DFT results

BLYP+D3 run on ordered Ga0.25Al0.75Sb (R3m), (11-20) face, film 6.5 angstroms in thickness (remark: doubtful: so small a gap may close between the k-points) finished: calculated energy band gap = 0.10 eV
PBE run on orthorhombic MgLiN, (001) face, film 7.5 angstroms in thickness finished: calculated energy band gap = 0.18 eV; vs experimental value: bulk MgLiN (alloy, Fm-3m): band gap 3.2 eV (photoacoustic spectroscopy)
PBE run on ordered Cs0.5K0.5Br (R-3m), (11-20) face, film 7.4 angstroms in thickness finished: calculated energy band gap = 3.52 eV
HSE06@PBE run on ZnMgSi2As4 (I-4) finished: calculated energy band gap = 1.78 eV
LDA run on ordered AlP0.25As0.75 (Cm) finished: calculated energy band gap = 1.51 eV
rev-vdW-DF2 run on CaSrBrCl3 (R3m) finished: calculated energy band gap = 4.62 eV
r²SCAN+rVV10 run on HfZrS4 (C2/m), sheet, 3 layers finished: calculated energy band gap = 1.31 eV
PBEsol run on GdRbSe2 (R-3m), (11-20) face, film 8.4 angstroms in thickness finished: calculated energy band gap = 1.34 eV
PBE run on CoSi2, (111) film, thickness of about 9 Å, with substitution of the outermost Si by V finished: calculated energy band gap = 0.00 eV
rSCAN run on MoW5 (Cmmm), (010) face, film 9.0 angstroms in thickness finished: calculated energy band gap = 0.00 eV
GW (G₀W₀@PBE) run on CuAu-ordered GaAs0.5P0.5 (P-4m2) finished: calculated energy band gap = 1.54 eV; vs experimental value: GaAs0.5P0.5 (alloy, F-43m): band gap 2.0 eV (300 K)
PBE run on VTaN2 (P31m) finished: calculated energy band gap = 0.00 eV
HSE06 run on ilmenite SnCdO3 (R-3) finished: calculated energy band gap = 2.80 eV; vs experimental value: band gap 3.07 eV (ilmenite)
PBE0@PBE run on Pb3S2Se (I4/mmm), (110) face, film 9.0 angstroms in thickness finished: calculated energy band gap = 1.98 eV
r2SCAN run on Ba2LaPO6 (Fm-3m) finished: calculated energy band gap = 4.72 eV
PBE0@PBE run on Si2N2O (Cmc21), (110) surface, 18.8 Å film finished: calculated energy band gap = 6.05 eV
PBE+D3(BJ) run on BiTeI (P63mc) finished: calculated energy band gap = 1.14 eV; vs experimental value: BiTeI (P3m1): optical gap 0.39 eV (295 K, absorption)
r²SCAN+rVV10 run on MoP (P-6m2), (11-20) face, film 6.4 angstroms in thickness finished: calculated energy band gap = 0.00 eV; vs experimental value: bulk MoP (P-6m2): band gap 0 eV (a metal, no gap)
vdW-DF-cx run on ZrNiGe2 (Pmn21), (100) surface, 3.9 Å film finished: calculated energy band gap = 0.00 eV
r2SCAN run on Zn2HgMgO4 (P3m1) (remark: doubtful: so small a gap may close between the k-points) finished: calculated energy band gap = 0.05 eV
RPBE run on Sn2CuPt (P-3m1), (10-10) face, film 14.1 angstroms in thickness finished: calculated energy band gap = 0.00 eV
HSE06@PBE run on HgPSe3 (C2/c), sheet, 1L finished: calculated energy band gap = 2.21 eV
r2SCAN run on NiRuSi4, (101) film, parent-cubic {111} orientation, thickness of about 13 Å, with replacement of the outermost silicon by germanium finished: calculated energy band gap = 0.00 eV
PBE run on SnZnO3 (Ibam) finished: calculated energy band gap = 1.43 eV; vs experimental value: SnZnO3 (phase not stated): band gap 3.5 eV (1e+20 carriers per cm³)
HSE06@PBE run on Y2OTe2 (P-6m2) finished: calculated energy band gap = 1.23 eV
HSE06 run on α-GeSe, sheet, layer count 2 finished: calculated energy band gap = 1.52 eV; vs experimental value: GeSe (Pnma): band gap 1.26 eV (nanostructure, 4 layers, diffuse reflectance)
PBEsol run on Si5GeP6, sheet finished: calculated energy band gap = 1.73 eV
HSEsol run on ordered FeTe0.5Se1.5 (Pm) finished: calculated energy band gap = 1.22 eV
HSE06 run on ordered Sc0.6In0.4N (C2/m) finished: calculated energy band gap = 2.82 eV
PBEsol run on GaAlN2, (11-20) film, about 8 Å thick, with Sc for the outermost Ga finished: calculated energy band gap = 2.28 eV
PBE+D3 run on tetragonal BaPbO3 (I4/mcm) (remark: doubtful: the gap is so narrow that the bands may be crossed or inverted) finished: calculated energy band gap = 0.13 eV
HSE06 run on arsenopyrite-type RuSbTe (P21/c), (001) face, film 6.1 angstroms in thickness (remark: doubtful: the gap is so narrow that the bands may be crossed or inverted) finished: calculated energy band gap = 0.09 eV; vs experimental value: bulk RuSbTe (P21/c): band gap 0.5 eV (thermal gap, from data above 500 K, resistivity vs temperature)